First-principles data

Q: What does hybrid DFT (HSE06) give for hexagonal B2 Ir3 Sr1 [P6/mmm] (remark: without LO-TO splitting)?
A: The highest zone-center phonon frequency is 660 cm-1.

Q: What does DFT (PBEsol) give for rhombohedral ordered HgS0.5Se0.5 [R3m] (remark: without LO-TO splitting)?
A: The highest zone-center phonon frequency is 244 cm-1.

Q: What does DFT (PBEsol) give for rhombohedral ordered Sr2NCl0.5I0.5 [R-3m] (remark: without LO-TO splitting)?
A: The highest zone-center phonon frequency is 426 cm-1.

Task: estimate the DFT (PBEsol) result for tetragonal Ag3 Hf2 Rh1 [P4mm] (remark: without LO-TO splitting).
Answer: highest zone-center phonon frequency 178 cm-1

Task: estimate the PET-OMat-S (machine-learned potential) result for Zr2PtSi2 [P4/mbm] (remark: without LO-TO splitting).
Answer: highest zone-center phonon frequency 442 cm-1

Task: estimate the DFT (PBEsol) result for orthorhombic ordered Cd0.25Mg0.75Te0.25S0.25Se0.5 [Amm2] (remark: without LO-TO splitting).
Answer: highest zone-center phonon frequency 317 cm-1

Task: estimate the HSE06+D3(BJ) result for PtNiSe4 [P2/m] (remark: without LO-TO splitting).
Answer: highest zone-center phonon frequency 295 cm-1

Task: estimate the DFT (r2SCAN) result for orthorhombic ordered ScP0.25As0.75 [Cmmm] (uniaxially strained by +3% along [010], zero transverse strain) (remark: without LO-TO splitting).
Answer: highest zone-center phonon frequency 291 cm-1

Task: estimate the DFT (r2SCAN) result for orthorhombic Bi1 Cs1 Li4 Rb1 Sb1 [Pmm2] (at 2 GPa) (remark: without LO-TO splitting).
Answer: highest zone-center phonon frequency 416 cm-1

Q: What does DFT (PBEsol) give for 4H-SiC [P63mc] (-0.5% biaxial strain in the (10-10) plane) (remark: without LO-TO splitting)?
A: The highest zone-center phonon frequency is 918 cm-1.
Experiment gives unstrained SiC (3-layer polytype, F-43m) a highest zone-centre phonon of 795 cm⁻¹ (Raman).

Q: What does DFT (r2SCAN) give for Ti2MoGa [Fm-3m] (remark: without LO-TO splitting)?
A: The highest zone-center phonon frequency is 260 cm-1.

Q: What does DFT (PBEsol) give for tetragonal Au4 Ti1 [I4/m] (uniaxially strained by +1.5% along [100], zero transverse strain) (remark: without LO-TO splitting)?
A: The highest zone-center phonon frequency is 202 cm-1.

Task: estimate the PET-OMat-S+D3(BJ) (machine-learned potential) result for monoclinic B2 Mg1 S3 Se1 [Cm] ((100) biaxial strain, ε = +1.5%) (remark: without LO-TO splitting).
Answer: highest zone-center phonon frequency 755 cm-1

Task: estimate the PET-OMat-S (machine-learned potential) result for monoclinic Na1 O3 [P21] (remark: without LO-TO splitting).
Answer: highest zone-center phonon frequency 1053 cm-1

Q: What does DFT (r2SCAN) give for orthorhombic Pb3 Se4 Sr1 [Cmmm] (constrained to the SrPb3S4 lattice) (remark: without LO-TO splitting)?
A: The highest zone-center phonon frequency is 170 cm-1.

Q: What does DFT-LDA give for Ga3PSb2 [P3m1] (remark: without LO-TO splitting)?
A: The highest zone-center phonon frequency is 350 cm-1.

Task: estimate the DFT (PBEsol) result for tetragonal Cu1 Ga1 Te4 Zn2 [I-42m] ((100) biaxial strain, ε = +0.8%) (remark: without LO-TO splitting).
Answer: highest zone-center phonon frequency 198 cm-1

Task: estimate the LC-ωPBE+SOC result for orthorhombic ordered Cs2CdSn0.5Si0.5 [Amm2] (remark: without LO-TO splitting).
Answer: highest zone-center phonon frequency 317 cm-1

Q: What does PET-OMAD-S (machine-learned potential) give for tetragonal Al3 Mo1 Rh2 [P4/mmm] (remark: without LO-TO splitting)?
A: The highest zone-center phonon frequency is 393 cm-1.

Q: What does GFN1-xTB (tight binding) give for trigonal C1 Si3 [P-3m1] (+3% uniaxial strain parallel to [11-20]) (remark: without LO-TO splitting)?
A: The highest zone-center phonon frequency is 657 cm-1.

Q: What does DFT (PBEsol) give for orthorhombic Bi2 O1 S2 [Cmc21] (remark: without LO-TO splitting)?
A: The highest zone-center phonon frequency is 418 cm-1.

Q: What does DFT (PBEsol) give for tetragonal F2 O1 Se2 Sr2 Zn2 [I4/mmm] (remark: without LO-TO splitting)?
A: The highest zone-center phonon frequency is 416 cm-1.

Q: What does PET-MAD-S 1.6 (machine-learned potential) give for orthorhombic Nb1 Pt2 [Immm] ((001) biaxial strain, ε = +1.6%) (remark: without LO-TO splitting)?
A: The highest zone-center phonon frequency is 176 cm-1.

Task: estimate the DFT (r2SCAN) result for trigonal ordered Cd0.5Hg0.5BeTe2 [P3m1] (remark: without LO-TO splitting).
Answer: highest zone-center phonon frequency 479 cm-1

Task: estimate the DFT (PBEsol) result for trigonal Na6 O1 Po2 [P-3m1] (remark: without LO-TO splitting).
Answer: highest zone-center phonon frequency 353 cm-1

Task: estimate the r²SCAN+rVV10 result for ZnAu2F8 [C2/m] (remark: without LO-TO splitting).
Answer: highest zone-center phonon frequency 609 cm-1

Q: What does PBEsol+D3(BJ)-ATM give for cubic Al1 Hf1 Ir1 Mg1 [F-43m] (remark: without LO-TO splitting)?
A: The highest zone-center phonon frequency is 350 cm-1.

Task: estimate the DFT (r2SCAN) result for tetragonal Cr1 Nb5 [P4/mmm] (remark: without LO-TO splitting).
Answer: highest zone-center phonon frequency 247 cm-1

Q: What does DFT (PBEsol) give for trigonal B3 P1 Sb2 [P3m1] (remark: without LO-TO splitting)?
A: The highest zone-center phonon frequency is 736 cm-1.

Q: What does DFT (r2SCAN) give for orthorhombic ordered Sc0.25In0.5Al0.25N [Amm2] (at 8 GPa) (remark: without LO-TO splitting)?
A: The highest zone-center phonon frequency is 694 cm-1.

Task: estimate the PET-MAD-S 1.6 (machine-learned potential) result for rhombohedral ordered GaP0.4Sb0.6 [R3m] (remark: without LO-TO splitting).
Answer: highest zone-center phonon frequency 358 cm-1

Q: What does DFT (r2SCAN) give for hP12-WB2 [P63/mmc] (remark: without LO-TO splitting)?
A: The highest zone-center phonon frequency is 911 cm-1.